Calculated properties

According to PET-OMAD-S (machine-learned potential), BaSrPdGa [R3m] (at 6 GPa) (remark: without LO-TO splitting) has a highest phonon wavenumber at q = 0 (without LO–TO splitting) of 189 cm⁻¹.

According to PET-OMAD-S+D3(BJ) (machine-learned potential), trigonal magnesium mercury zinc telluride (MgHg2Zn3Te6) [P3m1, trigonal] (remark: without LO-TO splitting) has a highest phonon wavenumber at q = 0 (without LO–TO splitting) of 286 cm⁻¹.

At the HSE06 level, tetragonal V-W-In compound V2WIn [P4/mmm, tetragonal] (remark: doubtful: a missing or small moment may come from starting with too little spin, or none; without LO-TO splitting) shows a highest phonon wavenumber at q = 0 (without LO–TO splitting) of 284 cm⁻¹.

At the SevenNet-0 (machine-learned potential) level, tetragonal Br1 Cs4 I1 O1 [I4mm, tetragonal] (remark: without LO-TO splitting) shows a highest phonon wavenumber at q = 0 (without LO–TO splitting) of 128 cm⁻¹.

At the rVV10 level, epsilon-InSe (+1.5% [11-20] uniaxial strain) (remark: without LO-TO splitting) shows a highest phonon wavenumber at q = 0 (without LO–TO splitting) of 209 cm⁻¹. Experiment gives unstrained InSe (P-6m2) a highest zone-centre phonon of 226 cm⁻¹ (Raman scattering).

According to PBEsol, B3PAsSb [Cm] (remark: without LO-TO splitting) has a highest phonon wavenumber at q = 0 (without LO–TO splitting) of 763 cm⁻¹.

According to PET-MAD-S 1.6 (machine-learned potential), hexagonal C1 Lu2 N2 O2 [P63/mmc, hexagonal] (remark: without LO-TO splitting) has a highest phonon wavenumber at q = 0 (without LO–TO splitting) of 2141 cm⁻¹.

At the HSE06 level, orthorhombic Al1 As4 Ga5 Sb2 [Pmm2, orthorhombic] (remark: without LO-TO splitting) shows a highest phonon wavenumber at q = 0 (without LO–TO splitting) of 352 cm⁻¹.

According to PBE0, Rb2CdCl2Br2 [I4/mmm] (remark: without LO-TO splitting) has a highest phonon wavenumber at q = 0 (without LO–TO splitting) of 221 cm⁻¹.

According to Hartree-Fock, cubic barium aluminum niobium oxide (Ba2AlNbO6) [Fm-3m, cubic] (remark: without LO-TO splitting) has a highest phonon wavenumber at q = 0 (without LO–TO splitting) of 826 cm⁻¹.

At the PET-OMat-S (machine-learned potential) level, tetragonal barium iron rhodium phosphide (BaFeRhP2) [I-4m2, tetragonal] (+0.5% [001] uniaxial strain) (remark: without LO-TO splitting) shows a highest phonon wavenumber at q = 0 (without LO–TO splitting) of 384 cm⁻¹.

According to PET-OMat-S (machine-learned potential), orthorhombic titanium iridium silicide (TiIrSi2) [Pmc21, orthorhombic] (remark: without LO-TO splitting) has a highest phonon wavenumber at q = 0 (without LO–TO splitting) of 467 cm⁻¹.

According to PET-OMAD-S+D3(BJ) (machine-learned potential), Sn3S5Se [P31m] (-1.5% biaxial strain in the (0001) plane) (remark: without LO-TO splitting) has a highest phonon wavenumber at q = 0 (without LO–TO splitting) of 337 cm⁻¹.

At the PBEsol level, NbW2Mo3 [Amm2] (remark: without LO-TO splitting) shows a highest phonon wavenumber at q = 0 (without LO–TO splitting) of 265 cm⁻¹.

According to SevenNet-l3i5 (machine-learned potential), trigonal barium gold zinc arsenide (Ba3Au2Zn2As4) [P-3m1, trigonal] (+3% [1-100] uniaxial strain) (remark: without LO-TO splitting) has a highest phonon wavenumber at q = 0 (without LO–TO splitting) of 172 cm⁻¹.

According to PBEsol, tetragonal As1 La2 O2 Sb1 Zn2 [P4mm, tetragonal] (remark: without LO-TO splitting) has a highest phonon wavenumber at q = 0 (without LO–TO splitting) of 406 cm⁻¹.